Calculated properties

Compound	Space group	Case	Theory	Remark	Result	observed
TaNbTi2C3	R3m, no. 160	-	rev-vdW-DF2	-	density of states within about 0.2 eV of the Fermi energy 0.497 states/eV per atom	-
SrPbSe2	P4/mmm, no. 123	-	r2SCAN-L	-	hole effective mass mh* harmonically averaged over directions 0.186 m_e	-
Hf3VC4	Pmmm, no. 47	fixed Hf3TaC4 cell	DFT-LDA	-	density of states within about 0.2 eV of the Fermi energy 0.341 states/eV per atom	-
copper	-	-1% uniaxial deformation along [110]	r2SCAN meta-GGA	-	density of states within about 0.2 eV of the Fermi energy 0.285 states/eV per atom; mean Fermi velocity ⟨vF⟩ 11.40 10⁵ m/s; direction-averaged ωp 9.278 eV; direction-averaged resistivity scaling figure of merit (ρ0λ) 6.563 10⁻¹⁶ Ω m²; energy relative to the unstrained structure 0.591 meV/atom; uniaxial tensile stress (negative in compression) -1.548 GPa	unstrained Cu (Fm-3m): plasma energy = 9.04 eV (unscreened Drude value)
In5AsSb4	I-4m2	-	r2SCAN meta-GGA	-	average volume per atom 33.9 Å^3/atom	-
ZrMoSi	Fmmm, no. 69	-	r2SCAN meta-GGA	-	cell parameter a 5.154 Å; lattice parameter b 8.393 Å; length of lattice vector c 9.076 Å; calculated density 7.284 g/cm3; average nearest-neighbor distance ⟨dNN⟩ 2.618 Å	-
NbOCl2Br	C2/m, no. 12	under an applied pressure of 2 GPa	r2SCAN+D3(BJ)	-	average volume per atom 22.0 Å^3/atom	-
CuInTe2	I-42d	-	DFT-LDA	doubtful: the gap is so narrow that the bands may be crossed or inverted	computed electronic band gap 0.09 eV	band gap = 0.95 eV
Pb3SrNb2O9	P-3m1, no. 164	fixed Ba3SrNb2O9 cell	DFT (PBEsol)	-	computed electronic band gap 2.47 eV	-
Y2CuAl	Fm-3m, no. 225	-	WC	-	wavenumber of the lowest-lying optical phonon at the Brillouin zone centre (negative if imaginary) 63.40 cm⁻¹	-
Pb3CdSn2S6	Amm2, no. 38	-	DFT (PBEsol)	without LO-TO splitting	top zone-centre optical mode 236 cm⁻¹	-
BiInSb2Te6	Imm2, no. 44	-	r2SCAN meta-GGA	doubtful	density of states within about 0.2 eV of the Fermi energy 0.440 states/eV per atom	-
Ag3Tl3Te5Se	Cm, no. 8	-	DFT (PBEsol)	-	polycrystalline longitudinal sound velocity 2.978 km/s; transverse wave speed cT in a polycrystalline solid 1.444 km/s; Debye temperature ΘD from the average sound velocity 162.2 K	-
Pb2Sn2CdTe5	P3m1, no. 156	-	SevenNet-l3i5 (machine-learned potential)	-	enthalpy of formation -0.35 eV atom⁻¹	-
TaPd	P4/mmm	-	HSE06 hybrid DFT	-	bulk modulus B 222 GPa	-
Ni5Al3	Cmmm	+3% biaxial strain in the (010) plane, other dimensions held	DFT (PBEsol)	-	density of states within about 0.2 eV of the Fermi energy 0.504 states/eV per atom; energy relative to the unstrained structure 24.22 meV/atom; mean in-plane stress σ∥ (positive = tensile) 10.57 GPa	-
GdIrSi3	I4mm	-	PET-OMat-S (machine-learned potential)	-	enthalpy of formation -0.80 eV atom⁻¹	-
CaBi2O4	R-3m	-	r2SCAN+rVV10	-	average volume per atom 18.1 Å^3/atom	-
BaSrS2O8	R-3, no. 148	under an applied pressure of 15 GPa	HSE06 hybrid DFT	without LO-TO splitting	top zone-centre optical mode 1228 cm⁻¹	-
Sr4Sc4In3Ga	I4mm, no. 107	+1% uniaxial deformation along [110]	HISS	-	energy relative to the unstrained structure 0.701 meV/atom; uniaxial tensile stress (negative in compression) 0.719 GPa	-
rhombohedral tetraaluminium tricarbide	-	-1.5% uniaxial deformation along [1-100]	DSH	-	computed electronic band gap 2.16 eV	unstrained Al4C3 (R-3m): band gap = 3.0 eV (approximate value)
In2GaAlP4	Pm, no. 6	-1% uniaxial deformation along [010]	DD-PBE0	-	computed electronic band gap 1.63 eV	unstrained Al0.25Ga0.25In0.5P (alloy, F-43m): band gap = 2.25 eV (disordered alloy, at direct-indirect crossover composition)
TiNb2CN2	I4/mmm	-	r2SCAN meta-GGA	-	ρλ product along [001] 54.93 10⁻¹⁶ Ω m²	-
HfNbN2	Pmmn, no. 59	-	DFT (PBEsol)	-	enthalpy of formation -1.53 eV atom⁻¹	-